DFT results

Fe$_{3}$IrPt$_{3}$Ni$_{5}$ (space group Pmmm) | DFT (PBEsol) | volume: 12.3 Å³ per atom
B1 InN | DFT-LDA | ν$_{H}$: 0.263 | polycrystalline longitudinal sound velocity: 6.233 km/s | polycrystalline shear wave velocity: 3.535 km/s | θ$_{D}$ from elastic constants: 507.5 K; vs experimental value: InN (P63mc): Debye temperature 660 K (calorimetric, fit over narrow temperature range, heat capacity Debye fit)
rhombohedral KNbO$_{3}$ (space group R3m) | DFT (PBEsol) (remark: without LO-TO splitting) | ω$_{max}$(Γ): 568 cm-1; vs experimental value: highest zone-centre phonon 600 cm⁻¹ (A1(TO) frequency)
ordered In₀.₂₅Al₀.₂₅Ga₀.₅As₀.₅P₀.₅ (space group Pm, monoclinic) | DFT (PBEsol) | calculated energy gap: 0.88 eV